A sheet of BiBr3 (C2/m) (2 layers) was studied in rev-vdW-DF2, where its ionization potential equals 7.25 eV.
An isolated sheet of orthorhombic Sn$_2$NBr (Pmn2$_1$) (layer count 2) was studied in SCAN, where its ionization potential equals 5.45 eV.
Within DFT-LDA, the (100) orthorhombic ordered In$_{0.5}$Ga$_{0.5}$P surface (Pmn2$_1$) (6.0 Å thick) is found to have an ionization potential of 5.71 eV.
Within AM05, the (100) orthorhombic ZnSiN$_2$ surface (Pna2$_1$) (10.5 Å thick) is found to have an ionization potential of 5.46 eV.
the (010) monoclinic SnGe$_2$STe$_2$ surface (Cm) (4.2 Å thick) was studied in DFT (PBE), where its ionization potential equals 4.86 eV.
Within DFT (PBEsol), the (100) surface of MgSiO3 (C2/m) (15.5 Å film) is found to have an ionization potential of 6.55 eV.
Within PBEsol+D3(BJ), an isolated sheet of rhombohedral ordered In$_{0.5}$Ga$_{0.5}$Se (R3m) (1-layer-thick film) (remark: doubtful) is found to have an ionization potential of 5.78 eV.
Within DFT-LDA, the (11$\bar{2}$0) trigonal ordered In$_{0.25}$Al$_{0.75}$N surface (P3m1) (8.0 Å thick) is found to have an ionization potential of 5.64 eV.
Experimentally, SiO2 (amorphous) has an ionisation energy of 9.4 eV. Within DFT (PBE), the (001) surface of alpha-cristobalite SiO2 (P41212) (5.3 Å film) is found to have an ionization potential of 7.93 eV.
Within DFT-LDA, an isolated sheet of trigonal ordered AlSe$_{0.5}$S$_{0.5}$ (P3m1) (1-layer-thick film) is found to have an ionization potential of 6.24 eV.
Within rVV10, a sheet of SnGe3I8 (R-3m) (2 layers) is found to have an ionization potential of 5.85 eV.
The (001) surface of Ag2CO3 (P21/m) (9.8 Å film) was studied in DFT (PBEsol), where its ionization potential equals 6.15 eV.
An isolated sheet of r-BN (1-layer-thick film) was studied in DFT (PBEsol), where its ionization potential equals 5.91 eV.
Experiment gives CdSe (P63mc) an ionisation energy of 6.6 eV (photoemission threshold). The (11-20) surface of wurtzite CdSe (P63mc) (10.8 Å film) was studied in PBE+D4, where its ionization potential equals 5.81 eV.
Within DFT (PBEsol), the (11$\bar{2}$0) rhombohedral LiScS$_2$ surface (R$\bar{3}$m) (5.5 Å thick) is found to have an ionization potential of 4.91 eV.
The (11-20) surface of Ca2Zn2S3Se (P3m1) (4.2 Å film) was studied in HSE06@PBE, where its ionization potential equals 6.34 eV.
The (11-20) surface of GeSnSSe (R3m) (6.0 Å film) was studied in DFT (PBEsol), where its ionization potential equals 4.48 eV.
Within DFT (PBE), the (001) scheelite HfGeO$_4$ surface (10.5 Å thick) is found to have an ionization potential of 7.61 eV.
Within rev-vdW-DF2, the (100) t-HfO$_2$ surface (3.6 Å thick) is found to have an ionization potential of 6.32 eV.
When GaSb (F-43m) is measured, the ionisation energy is 4.8 eV (photoemission threshold). the (10$\bar{1}$0) wurtzite GaSb surface (P6$_3$mc) (11.4 Å thick) was studied in revPBE, where its ionization potential equals 4.25 eV.
the (010) orthorhombic ordered Hf$_{0.5}$Ti$_{0.5}$O$_2$ surface (P2$_1$2$_1$2) (5.1 Å thick) was studied in DFT (PBEsol), where its ionization potential equals 6.75 eV.
Within DFT (PBE), the (110) zincblende Si$_{0.5}$Ge$_{0.5}$ surface (hydrogen-terminated film, 5.9 Å thick) is found to have an ionization potential of 4.75 eV.
Within DFT (PBE), the (010) orthorhombic BaSrZn$_2$O$_2$S$_2$ surface (Amm2) (9.6 Å thick) is found to have an ionization potential of 4.25 eV.
the (10$\bar{1}$0) rhombohedral PbSnS$_2$ surface (R$\bar{3}$m) (6.0 Å thick) was studied in DFT (PBE), where its ionization potential equals 4.53 eV.
Within DFT (PBE), the (11$\bar{2}$0) trigonal ordered GaP$_{0.5}$As$_{0.5}$ surface (P3m1) (5.9 Å thick) is found to have an ionization potential of 5.44 eV.
Within PW91, the (100) orthorhombic Si$_2$CN$_4$ surface (Aea2) (13.8 Å thick) is found to have an ionization potential of 6.64 eV.
the (11$\bar{2}$0) rhombohedral ordered Mg$_{0.75}$Zn$_{0.25}$O surface (R$\bar{3}$m) (4.5 Å thick) was studied in HSEsol, where its ionization potential equals 5.15 eV.
the (11$\bar{2}$0) rhombohedral GeTe surface (10.4 Å thick) was studied in DFT (PBE), where its ionization potential equals 4.65 eV.
The (100) surface of SnGeO4 (Cmmm) (12.9 Å film) was studied in HSE06@PBE, where its ionization potential equals 9.34 eV.
Within DFT (PBEsol), the (11-20) surface of InBP2 (R3m) (7.3 Å film) is found to have an ionization potential of 5.02 eV.
A sheet of Hg2GeO4 (Fddd) (2 layers) was studied in PBE+D3(BJ), where its ionization potential equals 6.75 eV.
Within r2SCAN meta-GGA, the (11$\bar{2}$0) rhombohedral MgSnCS surface (R3m) (5.7 Å thick) is found to have an ionization potential of 3.56 eV.